1. La4Pd2Sn5 (110) surface in C2/m, 4.3 Å slab: vdW-DF-C09 work function 3.3 eV
2. rhombohedral sodium metaniobate in R3c: LDA volume 12 Å³/atom; vs expt.: volume 11.93 Å³/atom (84 K, diffraction)